Ge$_4$SeSnTe$_4$ (11$\bar{2}$0) surface in R3m, #160, 8.4 Å film / TPSS / ionization potential (IP): 4.6 eV
O$_9$Pb$_3$Ti$_2$Zr in P4mm, #99, V$_{\mathrm{Pb}}^{0}$ (site 3 of 3), 30-atom cell, from the pure elements / DFT (LDA) (remark: doubtful: it includes the strain energy of another functional's geometry) / energy of formation: 5.3 eV
AsGa in P6$_3$/mmc, #194 / PET-OMat-S (machine-learned potential) / volume per atom: 20 Å³ per atom [experimental value: AsGa (F-43m): volume = 22.59 Å³/atom (diffraction)]
low quartz (O$_2$Si) / PBE+D3(BJ) (remark: doubtful: it includes the strain energy of another functional's geometry) / E$_{form}$: -2.8 eV per atom [experimental value: formation enthalpy = -910.7 kJ/mol (alpha quartz, single crystal, 298.15 K)]
AlBN2, (010) film, about 10 Å thick (on the ordered crystal's own axes) / DFT-HSE06 / ionization potential (IP): 6.0 eV
BeS$_2$Sn in Cm, #8, 2D form, 3 layers / HSE06@PBE / calculated energy gap: 2.1 eV
Cu$_2$GaInO$_4$ in P$\bar{3}$m1, #164, Zn$_{\mathrm{Ga}}$, 1 in 4 / DFT-PBE / a: 3.210 Å / c-axis length: 11.64 Å / mean distance between the dopant and its 6 nearest neighbours: 2.174 Å / relative change in mean atomic volume: 0.926 %
C$_3$Ge$_2$Si$_4$Sn in Cm, #8, C$_{\mathrm{Ge}}^{0}$ (3-fold site), 30-atom cell / DFT (LDA) / average displacement of first-nearest-neighbor atoms away from the defect site: -0.341 Å / maximum host-atom displacement: 0.342 Å